formula	symmetry	method	remark	volume per atom [Å^3/atom]	experiment
BaSrCuO₃	C2/c	DFT (PBEsol)	doubtful: it relaxed to a cell whose proportions differ from the given one's by over 8%	15.5	-
Sr2MgZn	P4/mmm	PET-OMat-S (machine-learned potential)	-	33.1	-
Sr₂ScO₃F	P4/nmm	r2SCAN meta-GGA	-	15.0	-
Nb₂VW	Fm3̄m	DFT (PBEsol)	-	15.9	-
V₃S₄	P6₃/m	PET-OMat-S (machine-learned potential)	-	16.7	volume 16.99 Å³/atom (295 K, diffraction)
Ca₃Ag₆Sn₄Si₂	C2/m	HSE06 hybrid DFT	-	22.9	-
MgIn₈	I4/mmm	HSE06 hybrid DFT	-	25.9	-
NiAu₄Ag	P4/mmm	PET-OMat-S (machine-learned potential)	-	16.7	-
TiNiGe half-Heusler	-	DFT-LDA	-	14.3	-
CoCuInBi	Pmn2₁	HSE06 hybrid DFT	-	17.6	-
BaAu₂SiS₂Se₂	P2₁2₁2	DFT (PBEsol)	-	24.9	-
V₃Rh₂Pt₃	Pm	r2SCAN meta-GGA	-	14.0	-
Ca₃MgS₂O₂	Cmmm	DFT-LDA	-	16.9	-
HfTiMo2W2O18	I4mm	r2SCAN meta-GGA	doubtful: the cells may be in different spin or electronic states, so their differences needn't come from the stated change	14.6	-
IrCo₃Ni₂	P3m1	DFT (PBEsol)	-	11.3	-
A15 Cr₃Rh	Pm3̄n	MS1	-	12.0	-